Calculated properties

With r²SCAN, we obtain for a (1 1 2)-oriented surface of HfZn3 (Imma) (remark: perhaps lowered by a distortion) a surface formation energy of 1.7 J/m^2.

With r²SCAN, we obtain for La4Co5Ru (C2/m) a total magnetic moment per atom of 0.0 μB per atom.

Calculations on the (10-1) surface of Sr2Ca2MnTiGe2O12 (P1) with r²SCAN yield a surface formation energy of 1.3 J/m^2.

Calculations on NaMnO3 (Pnma) with a learned potential, on a structure that the potential relaxed and DFT didn't yield a volume of the MLFF-optimized structure without DFT optimization of 9.72 Å³/atom, an E_f (MLIP energy and geometry, not DFT-relaxed) of -1.477 eV per atom and a MLP-predicted formation energy with respect to competing phases for a structure relaxed by the MLP only, without DFT of 278 meV per atom.

With HSE06, we obtain for SnCl2 (Fm-3m) a calculated minimum direct band gap of 4.54 eV and a calculated Eg (with SOC) of 3.51 eV. As measured, SnCl2 (Pnma) has a band gap of 3.9 eV and a band gap of 3.9 eV (300 K, diffuse reflectance).

Calculations on Pb2TiO3 (I4mm) with r2SCAN+U+rVV10 yield a total magnetic moment per atom of 0.0 μB per atom.

Calculations on YVI5 (C2/m) with r2SCAN+U+rVV10 yield a heat of formation of -1.3 eV per atom.

With r2SCAN+rVV10, we obtain for CuPtSe2 (Immm) a ρ of 8.69 g cm⁻³, a formation energy ΔEcp relative to the most competing phases of 137 meV per atom, a cohesive energy per atom of 4.12 eV per atom and a density of states at the Fermi level of 0.72 per eV per atom.

With GGA-PBEsol, we obtain for Nb3V2N6 (P6_3/mcm) a largest atomic magnetic moment of 0.30 μB, a Js of 0.07 T, a magnitude of the spin polarisation of the Fermi-level density of states of 24 % and an E(lowest non-FM order) − E(FM) of 5 meV per magnetic atom.

With r2SCAN+rVV10, we obtain for AuF3 (P6_122) (spin-restricted) a heat of formation of -1.2 eV per atom. Measurements on AuF3 (P6122) find a formation enthalpy of -364 kJ/mol (298 K).

With r²SCAN, we obtain for LuFe2CrO6 (R3) a shear modulus of elasticity of 79 GPa and an E-modulus of 209 GPa.

With r²SCAN, we obtain for Hf2VN4 (P6_3/mmc) a heat of formation of -1.6 eV per atom.

With r²SCAN, we obtain for Mo2Mn2ZnAl2B2 (Cmmm) a heat of formation of -0.3 eV per atom.

Calculations on CrTaO4 (I4_1md) with r2SCAN+U yield a shear modulus of elasticity of 115 GPa and an E-modulus of 296 GPa. In the lab, CrTaO4 (alloy, P42/mnm) shows a shear modulus of 107 GPa and a Young's modulus of 268 GPa.

Calculations on MnCrOF2 (Ibca) with r2SCAN+U yield a heat of formation of -2.4 eV per atom.

Calculations on Mn2Zr3O8 (P4332) with r2SCAN+U yield a heat of formation of -3.2 eV per atom.

With r²SCAN, we obtain for the (10-17) surface of LiO2 (R-3m) a workfunction of 5.2 eV.

Calculations on CuHfMoS4 (Imma) with r²SCAN yield a total magnetic moment per atom of 0.0 μB per atom.

Calculations on Ga2WN4 (P3m1) with r²SCAN yield a ρ of 8.57 g cm⁻³, a formation energy ΔEcp relative to the most competing phases of 130 meV per atom, a cohesive energy per atom of 5.13 eV per atom and a density of states at the Fermi level of 0.02 per eV per atom.

With r2SCAN+rVV10, we obtain for K4Re2OCl10 (I4/mmm) a shear modulus of elasticity of 12 GPa and an E-modulus of 29 GPa.

With r²SCAN, we obtain for Ti4Fe2Ru7Al (R-3m) a ρ of 8.87 g cm⁻³, a formation energy ΔEcp relative to the most competing phases of 27 meV per atom, a cohesive energy per atom of 6.00 eV per atom and a density of states at the Fermi level of 0.43 per eV per atom.

Calculations on Ni11Ir (P-3m1) with r²SCAN yield a bulk modulus K of 226 GPa.

With r²SCAN, we obtain for a (1 1 0)-oriented surface of Cu4Ti3O8 (P2/m) a surface formation energy of 0.8 J/m^2.

Calculations on V3O4 (I4_1md) (transition: Néel) with r2SCAN+U fit to orders, Monte Carlo yield a Néel temperature from energy mapping of 280 K.

Calculations on SrCu3O4 (Cmmm) with r2SCAN+U yield a total magnetic moment per atom of 0.0 μB per atom.

With r²SCAN, we obtain for AsF5 (P63/mmc) a bulk modulus K of 9 GPa.

With r2SCAN+DMFT at 600 K with a fixed double counting, we obtain for Mo2Fe3Si (P6_3/mmc) (double counting: fixed, bands: r2scan, kelvin: 600) a proportion of states on the magnetic ions at the poorer edge of the DMFT band gap, defined as 0 if the gap is absent or set by a broad band of 0.00 %.

Calculations on K2CuMn2(SH)S3 (Pmc21) with HSE06 yield a calculated energy band gap of 2.9 eV.

Calculations on Ga2Se2S (Cc) with r2SCAN+rVV10 yield a ρ of 4.62 g cm⁻³, a formation energy ΔEcp relative to the most competing phases of 2 meV per atom and a cohesive energy per atom of 3.64 eV per atom.

With r2SCAN+U+rVV10, we obtain for a (1 0 1)-oriented surface of Cu3VO4 (I-42m) (remark: perhaps lowered by a distortion) a surface formation energy of 0.8 J/m^2.

Calculations on Ca2SnO4 (Cmmm) (no spin) with r²SCAN yield a heat of formation of -2.7 eV per atom.

With r2SCAN+rVV10, we obtain for CuMg3SbF5 (P2_1) a heat of formation of -2.9 eV per atom.